Within PET-OMAD-S (machine-learned potential), perovskite MgKF₃ (space group Pm3̄m) is found to have a lattice thermal conductivity (κ_xx + κ_yy + κ_zz)/3 at 300 K of 5.670 W/(m K) and an average lattice thermal conductivity of the isotopically pure crystal at 300 K of 5.718 W/(m K). Measurements on it find a thermal conductivity of 10 W/(m K) (295 K).

Within PET-MAD-S 1.6 (machine-learned potential), CaMg2As2 (space group P-3m1) is found to have a lattice thermal conductivity (κ_xx + κ_yy + κ_zz)/3 at 300 K of 6.691 W/(m K), a lattice thermal conductivity perpendicular to the c axis at 300 K of 7.311 W/(m K), a lattice thermal conductivity parallel to c (300 K) of 5.450 W/(m K) and an average lattice thermal conductivity of the isotopically pure crystal at 300 K of 6.782 W/(m K).

Within PET-OMAD-S+D3(BJ) (machine-learned potential), trigonal Mg₂BaSb₂ (space group P3̄m1) (under biaxial strain of -0.8% in the (0001) plane) is found to have a lattice thermal conductivity (κ_xx + κ_yy + κ_zz)/3 at 300 K of 6.765 W/(m K), a lattice thermal conductivity perpendicular to the c axis at 300 K of 6.379 W/(m K), a lattice thermal conductivity parallel to c (300 K) of 7.538 W/(m K) and an average lattice thermal conductivity of the isotopically pure crystal at 300 K of 6.881 W/(m K).

matlockite-type CaFCl (under biaxial strain of +3% in the (001) plane) was studied in PET-OMat-S (machine-learned potential), where its lattice thermal conductivity (κ_xx + κ_yy + κ_zz)/3 at 300 K equals 1.572 W/(m K), its lattice thermal conductivity perpendicular to the c axis at 300 K equals 1.781 W/(m K), its lattice thermal conductivity parallel to c (300 K) equals 1.154 W/(m K) and its average lattice thermal conductivity of the isotopically pure crystal at 300 K equals 1.577 W/(m K).

Within PET-OMat-S (machine-learned potential), cubic BN (space group F4̄3m) is found to have a lattice thermal conductivity (κ_xx + κ_yy + κ_zz)/3 at 300 K of 747.7 W/(m K) and an average lattice thermal conductivity of the isotopically pure crystal at 300 K of 1549 W/(m K). Experimentally, it has a thermal conductivity of 749 W/(m K) (cubic, 300 K).

tetragonal MgF₂ (+1% axial strain in the [001] direction) was studied in PET-MAD-S 1.6 (machine-learned potential), where its lattice thermal conductivity (κ_xx + κ_yy + κ_zz)/3 at 300 K equals 21.26 W/(m K), its lattice thermal conductivity perpendicular to the c axis at 300 K equals 17.87 W/(m K), its lattice thermal conductivity parallel to c (300 K) equals 28.04 W/(m K) and its average lattice thermal conductivity of the isotopically pure crystal at 300 K equals 21.60 W/(m K). Experiment gives unstrained MgF2 (P42/mnm) a thermal conductivity of 15 W/(m K) (293 K), a thermal conductivity of 21 W/(m K) (single crystal, in the basal plane) and a thermal conductivity of 30 W/(m K) (single crystal, along c).

CaCd2P2 (space group P-3m1) was studied in PET-OMAD-S (machine-learned potential), where its lattice thermal conductivity (κ_xx + κ_yy + κ_zz)/3 at 300 K equals 3.032 W/(m K), its lattice thermal conductivity perpendicular to the c axis at 300 K equals 3.265 W/(m K), its lattice thermal conductivity parallel to c (300 K) equals 2.565 W/(m K) and its average lattice thermal conductivity of the isotopically pure crystal at 300 K equals 3.071 W/(m K).

Within PET-OMat-S+D3(BJ) (machine-learned potential), rhombohedral Sr₂AsI (space group R3̄m) is found to have a lattice thermal conductivity (κ_xx + κ_yy + κ_zz)/3 at 300 K of 2.014 W/(m K), a lattice thermal conductivity perpendicular to the c axis at 300 K of 2.258 W/(m K), a lattice thermal conductivity parallel to c (300 K) of 1.525 W/(m K) and an average lattice thermal conductivity of the isotopically pure crystal at 300 K of 2.016 W/(m K).

3C-SiC (space group F-43m) (at 6 GPa) was studied in PET-OMat-S (machine-learned potential), where its lattice thermal conductivity (κ_xx + κ_yy + κ_zz)/3 at 300 K equals 498.5 W/(m K) and its average lattice thermal conductivity of the isotopically pure crystal at 300 K equals 588.9 W/(m K). In the lab, SiC (β (3C), F-43m) at ambient pressure shows a thermal conductivity of 490 W/(m K) (single crystal, 300 K).

rhombohedral TlNaO₂ (space group R3̄m) was studied in PET-MAD-S 1.6 (machine-learned potential), where its lattice thermal conductivity (κ_xx + κ_yy + κ_zz)/3 at 300 K equals 5.652 W/(m K), its lattice thermal conductivity perpendicular to the c axis at 300 K equals 6.446 W/(m K), its lattice thermal conductivity parallel to c (300 K) equals 4.064 W/(m K) and its average lattice thermal conductivity of the isotopically pure crystal at 300 K equals 5.658 W/(m K).

PbMgSe2 (space group R-3m) was studied in PET-OMat-S (machine-learned potential), where its lattice thermal conductivity (κ_xx + κ_yy + κ_zz)/3 at 300 K equals 1.189 W/(m K), its lattice thermal conductivity perpendicular to the c axis at 300 K equals 1.064 W/(m K), its lattice thermal conductivity parallel to c (300 K) equals 1.438 W/(m K) and its average lattice thermal conductivity of the isotopically pure crystal at 300 K equals 1.194 W/(m K).

Within PET-OMAD-S (machine-learned potential), wurtzite GaN (space group P6₃mc) (under biaxial strain of +0.75% in the (0001) plane) is found to have a lattice thermal conductivity (κ_xx + κ_yy + κ_zz)/3 at 300 K of 189.8 W/(m K), a lattice thermal conductivity perpendicular to the c axis at 300 K of 191.8 W/(m K), a lattice thermal conductivity parallel to c (300 K) of 185.9 W/(m K) and an average lattice thermal conductivity of the isotopically pure crystal at 300 K of 250.4 W/(m K). Experimentally, GaN (P63mc) has a thermal conductivity of 2 W/(cm K) (single crystal, 1e+18 carriers per cm³, in the basal plane, 298 K, n-type, laser flash) and a thermal conductivity of 2 W/(cm K) (single crystal, 1e+18 carriers per cm³, along c, 298 K, n-type, laser flash). Experimentally, unstrained GaN (wurtzite, P63mc) has a thermal conductivity of 2 W/(cm K).

Al4AsP3 (space group P-43m) was studied in PET-OMat-S+D3(BJ) (machine-learned potential) (remark: doubtful), where its lattice thermal conductivity (κ_xx + κ_yy + κ_zz)/3 at 300 K equals 49.07 W/(m K) and its average lattice thermal conductivity of the isotopically pure crystal at 300 K equals 49.07 W/(m K).

Within PET-OMat-S (machine-learned potential), tetragonal AlBAs₂ (space group P4̄m2) (under 4 GPa) is found to have a lattice thermal conductivity (κ_xx + κ_yy + κ_zz)/3 at 300 K of 87.03 W/(m K), a lattice thermal conductivity perpendicular to the c axis at 300 K of 92.06 W/(m K), a lattice thermal conductivity parallel to c (300 K) of 76.97 W/(m K) and an average lattice thermal conductivity of the isotopically pure crystal at 300 K of 88.08 W/(m K).

hexagonal Al₃BN₄ (space group P6₃mc) was studied in DFT (PBEsol), where its lattice thermal conductivity (κ_xx + κ_yy + κ_zz)/3 at 300 K equals 97.45 W/(m K), its lattice thermal conductivity perpendicular to the c axis at 300 K equals 92.27 W/(m K), its lattice thermal conductivity parallel to c (300 K) equals 107.8 W/(m K) and its average lattice thermal conductivity of the isotopically pure crystal at 300 K equals 98.07 W/(m K).

Within PET-OMAD-S (machine-learned potential), cubic BAs (space group F-43m) is found to have a lattice thermal conductivity (κ_xx + κ_yy + κ_zz)/3 at 300 K of 726.5 W/(m K) and an average lattice thermal conductivity of the isotopically pure crystal at 300 K of 787.7 W/(m K). Experimentally, it has a thermal conductivity of 1320 W/(m K) (295 K).

cubic AlP was studied in DFT (PBEsol), where its lattice thermal conductivity (κ_xx + κ_yy + κ_zz)/3 at 300 K equals 83.84 W/(m K) and its average lattice thermal conductivity of the isotopically pure crystal at 300 K equals 83.84 W/(m K). Measurements on it find a thermal conductivity of 0.9 W/(cm K) (300 K).

Within PET-OMAD-S (machine-learned potential), tetragonal LiBGeO₄ (space group I4̄) (under 3 GPa) is found to have a lattice thermal conductivity (κ_xx + κ_yy + κ_zz)/3 at 300 K of 19.54 W/(m K), a lattice thermal conductivity perpendicular to the c axis at 300 K of 19.53 W/(m K), a lattice thermal conductivity parallel to c (300 K) of 19.57 W/(m K) and an average lattice thermal conductivity of the isotopically pure crystal at 300 K of 20.31 W/(m K).

Within PET-OMat-S+D3(BJ) (machine-learned potential), marcasite-type RuAs₂ (under 6 GPa) is found to have a lattice thermal conductivity (κ_xx + κ_yy + κ_zz)/3 at 300 K of 42.02 W/(m K) and an average lattice thermal conductivity of the isotopically pure crystal at 300 K of 44.49 W/(m K). As measured, RuAs2 (Pnnm) at ambient pressure has a thermal conductivity of 16 W/(m K) (polycrystal, 295 K, laser flash).

ZnTe (space group F-43m) was studied in DFT (PBEsol), where its lattice thermal conductivity (κ_xx + κ_yy + κ_zz)/3 at 300 K equals 22.22 W/(m K) and its average lattice thermal conductivity of the isotopically pure crystal at 300 K equals 23.48 W/(m K). Experimentally, it has a thermal conductivity of 0.18 W/(cm K), or 18 W/(m K) (cubic, 300 K).

trigonal Bi₂Mg₂Sr (space group P3̄m1) was studied in PET-MAD-S 1.6 (machine-learned potential), where its lattice thermal conductivity (κ_xx + κ_yy + κ_zz)/3 at 300 K equals 4.168 W/(m K), its lattice thermal conductivity perpendicular to the c axis at 300 K equals 4.203 W/(m K), its lattice thermal conductivity parallel to c (300 K) equals 4.100 W/(m K) and its average lattice thermal conductivity of the isotopically pure crystal at 300 K equals 4.200 W/(m K).

Within PET-OMAD-S (machine-learned potential), InAlN2 (space group R3m) (-0.8% biaxial strain in the (0001) plane) is found to have a lattice thermal conductivity (κ_xx + κ_yy + κ_zz)/3 at 300 K of 79.78 W/(m K), a lattice thermal conductivity perpendicular to the c axis at 300 K of 87.87 W/(m K), a lattice thermal conductivity parallel to c (300 K) of 63.58 W/(m K) and an average lattice thermal conductivity of the isotopically pure crystal at 300 K of 80.56 W/(m K).

Al₂ZnO₄ spinel (space group Fd3̄m) was studied in PET-OMat-S (machine-learned potential), where its lattice thermal conductivity (κ_xx + κ_yy + κ_zz)/3 at 300 K equals 21.89 W/(m K) and its average lattice thermal conductivity of the isotopically pure crystal at 300 K equals 22.48 W/(m K). Experimentally, it has a thermal conductivity of 27.3 W/(m K) (ceramic, 97.0% dense, xenon flash).

half-Heusler NiScSb was studied in PET-OMAD-S (machine-learned potential), where its lattice thermal conductivity (κ_xx + κ_yy + κ_zz)/3 at 300 K equals 13.10 W/(m K) and its average lattice thermal conductivity of the isotopically pure crystal at 300 K equals 13.45 W/(m K). When it is measured, the thermal conductivity is 8.1 W/(m K) (295 K, measured total).

zinc-blende BeS was studied in PET-OMAD-S (machine-learned potential), where its lattice thermal conductivity (κ_xx + κ_yy + κ_zz)/3 at 300 K equals 202.3 W/(m K) and its average lattice thermal conductivity of the isotopically pure crystal at 300 K equals 224.5 W/(m K).

Within PET-OMat-S (machine-learned potential), wurtzite ZnS (space group P63mc) (+2% biaxial strain in the (0001) plane) is found to have a lattice thermal conductivity (κ_xx + κ_yy + κ_zz)/3 at 300 K of 22.91 W/(m K), a lattice thermal conductivity perpendicular to the c axis at 300 K of 22.39 W/(m K), a lattice thermal conductivity parallel to c (300 K) of 23.95 W/(m K) and an average lattice thermal conductivity of the isotopically pure crystal at 300 K of 24.09 W/(m K). Measurements on unstrained ZnS (F-43m) find a thermal conductivity of 27 W/(m K) (m-ZnS grade). Measurements on unstrained ZnS (wurtzite, P63mc) find a thermal conductivity of 27 W/(m K) (in the basal plane).

cristobalite-type BPO4 (space group I-4) was studied in PET-OMat-S (machine-learned potential), where its lattice thermal conductivity (κ_xx + κ_yy + κ_zz)/3 at 300 K equals 47.59 W/(m K), its lattice thermal conductivity perpendicular to the c axis at 300 K equals 50.17 W/(m K), its lattice thermal conductivity parallel to c (300 K) equals 42.44 W/(m K) and its average lattice thermal conductivity of the isotopically pure crystal at 300 K equals 47.81 W/(m K).

rhombohedral NbKO₃ (under 2 GPa) was studied in PET-OMAD-S (machine-learned potential), where its lattice thermal conductivity (κ_xx + κ_yy + κ_zz)/3 at 300 K equals 9.422 W/(m K), its lattice thermal conductivity perpendicular to the c axis at 300 K equals 9.368 W/(m K), its lattice thermal conductivity parallel to c (300 K) equals 9.530 W/(m K) and its average lattice thermal conductivity of the isotopically pure crystal at 300 K equals 9.474 W/(m K). In the lab, NbKO3 (orthorhombic, Amm2) at ambient pressure shows a thermal conductivity of 4 W/(m K).

Within DFT (PBEsol), rhombohedral Al₂ScYN₄ (space group R3̄m) is found to have a lattice thermal conductivity (κ_xx + κ_yy + κ_zz)/3 at 300 K of 9.207 W/(m K), a lattice thermal conductivity perpendicular to the c axis at 300 K of 10.11 W/(m K), a lattice thermal conductivity parallel to c (300 K) of 7.404 W/(m K), an average lattice thermal conductivity of the isotopically pure crystal at 300 K of 9.208 W/(m K) and a minimum optical phonon frequency ω_min at the Γ point (imaginary modes negative) of 110.1 cm^-1.

trigonal Al₂PAs (space group P3m1) (under biaxial strain of +1.2% in the (112̄0) plane) was studied in PET-OMat-S+D3(BJ) (machine-learned potential), where its lattice thermal conductivity (κ_xx + κ_yy + κ_zz)/3 at 300 K equals 46.55 W/(m K), its lattice thermal conductivity perpendicular to the c axis at 300 K equals 51.38 W/(m K), its lattice thermal conductivity parallel to c (300 K) equals 36.89 W/(m K) and its average lattice thermal conductivity of the isotopically pure crystal at 300 K equals 46.55 W/(m K).

rhombohedral HgSrO₂ (space group R3̄m) was studied in PET-OMat-S (machine-learned potential), where its lattice thermal conductivity (κ_xx + κ_yy + κ_zz)/3 at 300 K equals 8.421 W/(m K), its lattice thermal conductivity perpendicular to the c axis at 300 K equals 6.653 W/(m K), its lattice thermal conductivity parallel to c (300 K) equals 11.96 W/(m K) and its average lattice thermal conductivity of the isotopically pure crystal at 300 K equals 8.478 W/(m K).

tetragonal GaInN₂ (space group P4̄m2) was studied in PET-MAD-S 1.6 (machine-learned potential), where its lattice thermal conductivity (κ_xx + κ_yy + κ_zz)/3 at 300 K equals 95.70 W/(m K), its lattice thermal conductivity perpendicular to the c axis at 300 K equals 104.9 W/(m K), its lattice thermal conductivity parallel to c (300 K) equals 77.29 W/(m K) and its average lattice thermal conductivity of the isotopically pure crystal at 300 K equals 102.6 W/(m K).